First-principles data

[PBEsol on HSE06 bands with spin–orbit coupling] cubic GaAuZr (space group F-43m, #216): 300 K electron mobility averaged over x, y and z = 404.9 cm²/Vs
[DFT-HSE06] rhombohedral ordered Sr0.5Ca1.5Ag3Ge (space group R3m, #160): volume per atom = 23.3 Å³/atom
[DFT-r2SCAN] WNi4 (space group I4/m) (remark: doubtful): Drude ħω_p (ab-plane component) = 2.878 eV
[DFT-HSE06] orthorhombic PtRhRuMo (space group Pmmm, #47): calculated E_gap = 0.00 eV
[DFT-PBEsol] A15 Mo3Ge (space group Pm-3n, #223): ΔEf = -0.20 eV atom⁻¹ [lab value: formation enthalpy -21 kJ/mol]
[PET-OMat-S (machine-learned potential)] tetragonal Mo5W2Al (space group I4/mmm, #139): ΔEf = -0.02 eV atom⁻¹
[HSEsol+SOC] rhombohedral ordered CdSe0.6Te0.4 (space group R3m, #160): calculated direct band gap = 0.564 eV [lab value: CdSe0.6Te0.4 (hexagonal, P63mc): band gap 1.55 eV (film, optical absorption)]
[DFT-PBEsol] tetragonal CuNi2Ta (space group I-4m2, #119), with the lattice vectors of ZrNi2Cu (remark: doubtful): unscreened plasma frequency along c = 1.721 eV
[DFT-PBEsol] tetragonal TaMo2W (space group P4/mmm, #123) (remark: without LO-TO splitting): highest Γ-point phonon frequency = 264 cm^-1
[DFT-r2SCAN] monoclinic ordered In0.5Ga0.5As (space group Cm, #8), with the lattice vectors of InGaSb2: lowest ω_opt(Γ) (< 0 if imaginary) = 52.82 cm^-1
[r2SCAN+rVV10] rhombohedral LaFAt2 (space group R3m, #160): volume per atom = 32.7 Å³/atom
[vdW-DF-cx] monoclinic MnPtTe4 (space group P2/m, #10) (remark: not the ground state): net magnetic moment μ = 0.54 μB per atom
[PBEsol+SOC] monoclinic GdSrO4 (space group Cm, #8) (remark: doubtful: the cells may be in different spin or electronic states, so their differences needn't come from the stated change): net magnetic moment μ = 0.99 μB per atom
[HISS] PbHg5Se2Te4 (space group Cm), at 2 GPa: calculated E_gap = 0.90 eV
[r2SCAN+SOC] trigonal Hf2N (space group P-3m1, #164): volume per atom = 15.5 Å³/atom
[PET-OMat-S (machine-learned potential)] rhombohedral InLuSe2 (space group R3m, #160): Hill-averaged shear modulus GH = 18.90 GPa, isotropic Young's modulus in the Voigt–Reuss–Hill (VRH) scheme = 48.57 GPa, elastic modulus C11 = 64.25 GPa, elastic modulus C12 = 21.83 GPa, elastic modulus C13 = 23.43 GPa, elastic modulus C33 = 74.11 GPa
[optPBE-vdW] tetragonal Ag2RhMg3 (space group P4/mmm, #123): volume per atom = 17.4 Å³/atom
[DFT-PBEsol] tetragonal Al2GaAgCa (space group I4mm, #107) (remark: without LO-TO splitting): highest Γ-point phonon frequency = 278 cm^-1
[DFT (LDA)] rhombohedral TiScP2 (space group R-3m, #166): volume per atom = 16.0 Å³/atom
[HSE12s] monoclinic TlRbI2O6 (space group Pm, #6) (remark: without LO-TO splitting): highest Γ-point phonon frequency = 856 cm^-1
[optB86b-vdW] orthorhombic MgHf2N (space group Cmcm, #63) (remark: doubtful: it includes the strain energy of another functional's geometry): ΔEf = -0.94 eV atom⁻¹
[DFT-HSE06] tetragonal LiRu3Si2 (space group P4/mmm, #123), with the lattice vectors of Ru3ZnSi2: density of electronic states g(E) within roughly 0.2 eV on either side of the Fermi level = 0.570 states/eV per atom
[DFT-PBEsol] Sr2Mg2HfScPt4 (space group C222): density of electronic states g(E) within roughly 0.4 eV on either side of the Fermi level = 0.553 states/eV per atom, Hill-averaged shear modulus GH = 28.84 GPa, isotropic Young's modulus in the Voigt–Reuss–Hill (VRH) scheme = 77.94 GPa, largest normal-mode wavenumber at the simulation cell's Brillouin-zone center = 311.5 cm^-1, SrMgScPt2–SrMgHfPt2 mixing energy (I-4m2 endmembers as reference) = -7.162 meV atom⁻¹, Voigt-Reuss-Hill Poisson ratio ν_VRH = 0.351
[DFT-r2SCAN] orthorhombic B4PAs2Sb (space group Pmm2, #25) (remark: without LO-TO splitting): highest Γ-point phonon frequency = 757 cm^-1